Experiment gives Ni2TiIn (Fm-3m) a formation enthalpy of -114 kJ/mol (by high-temperature direct reaction calorimetry). We ran r2SCAN+D3 on Ni₂TiIn intermetallic (space group Fm3̄m, No. 225) and found that its formation energy is -0.4 eV atom⁻¹.
We ran HSEsol on L21 Ru₂SiTi and found that its formation energy is -1.2 eV atom⁻¹.
In the lab, Y5Sn3 (P63/mcm) shows a formation enthalpy of -582.4 kJ/mol (calorimetry). We ran revPBE+D3 on Y₅Sn₃ intermetallic (space group P6₃/mcm, No. 193) and found that its formation energy is -0.8 eV atom⁻¹.
We ran vdW-DF2 on bismuth copper oxyselenide (space group P4/nmm, No. 129) and found that its formation energy is -0.7 eV atom⁻¹.
Experiment gives Ni3S2 (R32) a formation enthalpy of -216 kJ/mol (298 K). When rhombohedral nickel subsulfide is calculated with vdW-DF3-opt2, the formation energy is -0.4 eV atom⁻¹.
Experiment gives HfO2 (P21/c) a formation enthalpy of -1145 kJ/mol (298 K, Barin thermochemical tables). When baddeleyite-type hafnium oxide is calculated with DFT-PBE, the formation energy is -3.5 eV atom⁻¹.
When SrIn2As2 (space group P63/mmc) is calculated with SCAN, the formation energy is -0.8 eV atom⁻¹.
When indium vanadate-III is calculated with r2SCAN+D3, the formation energy is -2.3 eV atom⁻¹.
When CuSe (P63/mmc) is measured, the formation enthalpy is -39.5 kJ/mol (298 K). We ran DFT-r2SCAN on hexagonal copper(II) selenide and found that its formation energy is -0.2 eV atom⁻¹.
When CoSi2 (Fm-3m) is measured, the formation enthalpy is -24.6 kcal/mol, or -0.356 eV/atom (298 K). We ran MS2 on fluorite-type CoSi2 (space group Fm-3m) and found that its formation energy is -0.2 eV atom⁻¹.
We ran r2SCAN+D3 on hexagonal InGaO3 (space group P63/mmc) and found that its formation energy is -2.0 eV atom⁻¹.
We ran r2SCAN+D3 on InLa₄S₉Sb (space group P4₁2₁2, No. 92) and found that its formation energy is -1.9 eV atom⁻¹.
We ran revPBE on CaBi2 (space group Cmcm) and found that its formation energy is -0.5 eV atom⁻¹.
In experiments on WC (P-6m2), the formation enthalpy is -38.1 kJ/mol (hexagonal, 298 K, error above 10%). When δ-tungsten carbide is calculated with optB88-vdW, the formation energy is -0.2 eV atom⁻¹.
When Ni2P (P-62m) is measured, the formation enthalpy is -44 kcal/mol (298 K). When hexagonal dinickel phosphide is calculated with r2SCANh, the formation energy is -0.5 eV atom⁻¹.
We ran LAK on the zinc scandium sulfide ZnSc₂S₄ (space group Fd3̄m, No. 227) and found that its formation energy is -1.9 eV atom⁻¹.
Measurements on BaCrO4 (Pnma) find a formation enthalpy of -1446 kJ/mol, or -2.498 eV per atom. We ran r2SCANh on hashemite (barium chromate) and found that its formation energy is -2.5 eV atom⁻¹.
We ran BEEF-vdW on elpasolite cesium sodium bismuth chloride and found that its formation energy is -1.8 eV atom⁻¹.
We ran BLYP on LiMnPO4 (space group Pnma) and found that its formation energy is -2.2 eV atom⁻¹.
When CsGeI3 (space group R3m) is calculated with r2SCAN+rVV10, the formation energy is -0.9 eV atom⁻¹.
Experiment gives NdPt2 (Fd-3m) a formation enthalpy of -293.8 kJ/mol (powder, direct synthesis calorimetry). When NdPt2 (space group Fd-3m) is calculated with r2SCAN+rVV10, corrected for spin-orbit coupling, the formation energy is -1.1 eV atom⁻¹.
We ran DFT-PBEsol on NaB15 (space group Imma) and found that its formation energy is 0.0 eV atom⁻¹.
When K2EuSiSe5 (space group P21/c) is calculated with vdW-DF2, the formation energy is -1.1 eV atom⁻¹.
In experiments on LaC2 (I4/mmm), the formation enthalpy is -17 kcal/mol (298 K). When alpha-lanthanum dicarbide is calculated with rev-vdW-DF2, the formation energy is -0.2 eV atom⁻¹.
We ran revTPSS on diyttrium carbide electride (space group R3̄m, No. 166) and found that its formation energy is -0.4 eV atom⁻¹.
We ran DFT-PBEsol on TlSe-type thallium indium ditelluride and found that its formation energy is -0.3 eV atom⁻¹.
We ran DFT-PBE on Cs2HfF6 (space group P-3m1) and found that its formation energy is -3.4 eV atom⁻¹.
We ran vdW-DF2 on mercury indium selenide (space group I4̄, No. 82) and found that its formation energy is -0.4 eV atom⁻¹.
When LuAu₂ intermetallic (space group I4/mmm, No. 139) is calculated with RPBE, the formation energy is -0.8 eV atom⁻¹.
As measured, Ni3B (Pnma) has a formation enthalpy of -88.9 kJ/mol (orthorhombic, 298 K). When trinickel boride (space group Pnma, No. 62) is calculated with revTPSS, the formation energy is -0.3 eV atom⁻¹.
When cesium bismuth bromide (space group P3̄m1, No. 164) is calculated with PBE+D3, the formation energy is -1.3 eV atom⁻¹.
When LaB6 (Pm-3m) is measured, the formation enthalpy is -400 kJ/mol (cubic hexaboride). When LaB6 (space group Pm-3m) is calculated with DFT-PBE, the formation energy is -0.6 eV atom⁻¹.